Calculated properties

Within HLE16, Na₂GeBr₂Cl₂ in Cmmm, orthorhombic (+1% uniaxial strain along [010]) (remark: doubtful) is found to have a mean high-frequency relative permittivity of 2.942 and a mean long-wavelength refractive index of 1.715. Within DFT (PBEsol), Mg₂Zn₄S₂TeSe₃ in C2, monoclinic is found to have a mean high-frequency relative permittivity of 6.377 and a mean long-wavelength refractive index of 2.525. Within DFT (PBEsol), the cesium sodium gallium hydride Cs₂NaGaH₆ in Fm3̄m, cubic (on the lattice of Cs2NaInH6) (remark: doubtful) is found to have a mean high-frequency relative permittivity of 4.153 and a mean long-wavelength refractive index of 2.038. RbMg₄P₂Sb in P4/mmm, tetragonal was studied in DFT (PBEsol) (remark: doubtful), where its mean high-frequency relative permittivity equals 7.481, its lattice thermal conductivity (κ_xx + κ_yy + κ_zz)/3 at 300 K equals 1.406 W/(m·K), its κ_L perpendicular to c at 300 K equals 1.945 W/(m·K), its lattice thermal conductivity in the c direction at 300 K equals 0.329 W/(m·K), its average κ_L at 300 K (isotopically pure) equals 1.446 W/(m·K) and its mean long-wavelength refractive index equals 2.735. Au₃TaSSe₃ in R3m, rhombohedral was studied in DFT (LDA) (remark: doubtful), where its mean high-frequency relative permittivity equals 8.879 and its mean long-wavelength refractive index equals 2.980. scheelite-type CaMoO₄ in I4₁/a, tetragonal was studied in DFT (r2SCAN), where its mean high-frequency relative permittivity equals 3.746, its mean long-wavelength refractive index equals 1.935 and its n_e − n_o equals 0.003. Measurements on CaMoO4 (I41/a) find a refractive index of 1.974 (powellite, tetragonal, at 589 nm) and a size of the birefringence of 0.011 (powellite, at 589 nm). cubic perovskite KTaO₃ (-2.4% uniaxial strain along [001]) was studied in DFT (LDA), where its mean high-frequency relative permittivity equals 5.473, its mean long-wavelength refractive index equals 2.339 and its n_e − n_o equals -0.017. Measurements on unstrained KTaO3 (Pm-3m) find an electronic permittivity of 4.3 (single crystal, infrared reflectivity). Measurements on unstrained KTaO3 (cubic perovskite, Pm-3m) find a refractive index of 2.24 (at 633 nm, 298 K). Within DFT (PBEsol), NaBaAgSnTeS₃ in P1, triclinic is found to have a mean high-frequency relative permittivity of 6.810 and a mean long-wavelength refractive index of 2.610. HgZn5S6 in P3m1 was studied in DFT (PBEsol) (remark: doubtful), where its mean high-frequency relative permittivity equals 6.722, its lattice thermal conductivity (κ_xx + κ_yy + κ_zz)/3 at 300 K equals 3.776 W/(m·K), its κ_L perpendicular to c at 300 K equals 5.247 W/(m·K), its lattice thermal conductivity in the c direction at 300 K equals 0.832 W/(m·K), its average κ_L at 300 K (isotopically pure) equals 3.998 W/(m·K) and its mean long-wavelength refractive index equals 2.593. the cesium lithium fluoride CsLi₂F₃ in I4/mmm, tetragonal was studied in DFT (PBEsol), where its mean high-frequency relative permittivity equals 2.430, its mean long-wavelength refractive index equals 1.559 and its n_e − n_o equals -0.001. YHOSe in P21/m was studied in AM05, where its mean high-frequency relative permittivity equals 5.544 and its mean long-wavelength refractive index equals 2.355. the magnesium zirconium oxide MgZrO₃ in R3̄c, rhombohedral was studied in DFT (LDA), where its mean high-frequency relative permittivity equals 4.457, its mean long-wavelength refractive index equals 2.111 and its n_e − n_o equals 0.038. Within DFT (PBEsol), MgCd₃SeTe₃ in Pm, monoclinic (remark: doubtful) is found to have a mean high-frequency relative permittivity of 7.843 and a mean long-wavelength refractive index of 2.800. the strontium silicide SrSi₂ in Pnma, orthorhombic was studied in DFT (r2SCAN) (remark: doubtful), where its mean high-frequency relative permittivity equals 11.66 and its mean long-wavelength refractive index equals 3.415. Within AK13, the potassium silver gallium sulfide KAgGa₂S₄ in I4̄2m, tetragonal is found to have a mean high-frequency relative permittivity of 4.340 and a mean long-wavelength refractive index of 2.083. the zinc indium titanium oxide ZnIn₂TiO₆ in R3, rhombohedral was studied in r²SCAN+D3(BJ), where its mean high-frequency relative permittivity equals 4.845, its mean long-wavelength refractive index equals 2.201 and its n_e − n_o equals -0.111. CsICl₂ in P6₃/mmc, hexagonal (on the lattice of RbICl2) was studied in DFT (PBEsol), where its mean high-frequency relative permittivity equals 2.704, its mean long-wavelength refractive index equals 1.644 and its n_e − n_o equals 0.419. Measurements on unstrained CsICl2 (R-3m) find a refractive index of 1.611 (at 589 nm, in the basal plane). Ba₄RhAsBrCl in P2/m, monoclinic (+2% uniaxial strain along [010], other dimensions held) was studied in DFT (r2SCAN) (remark: doubtful), where its mean high-frequency relative permittivity equals 6.338 and its mean long-wavelength refractive index equals 2.518. half-Heusler VCoGe was studied in DFT (PBEsol) (remark: doubtful), where its mean high-frequency relative permittivity equals 28.25 and its mean long-wavelength refractive index equals 5.315. K2Li2ZrTe4 in C222 was studied in DFT (PBEsol), where its mean high-frequency relative permittivity equals 5.307 and its mean long-wavelength refractive index equals 2.304. Within DFT (LDA), the calcium indium oxide Ca₃In₂O₆ in I4/mmm, tetragonal is found to have a mean high-frequency relative permittivity of 4.344, a mean long-wavelength refractive index of 2.084 and a n_e − n_o of -0.069. RbAuSe₂O₈ in P1̄, triclinic was studied in r²SCAN+D3(BJ)-ATM, where its mean high-frequency relative permittivity equals 3.216 and its mean long-wavelength refractive index equals 1.793. Fr₃HBrCl in C2/m, monoclinic was studied in r²SCAN+D3(BJ)-ATM, where its mean high-frequency relative permittivity equals 2.643 and its mean long-wavelength refractive index equals 1.626. LaSeS in Cm, monoclinic was studied in DFT (r2SCAN), where its mean high-frequency relative permittivity equals 6.049 and its mean long-wavelength refractive index equals 2.459.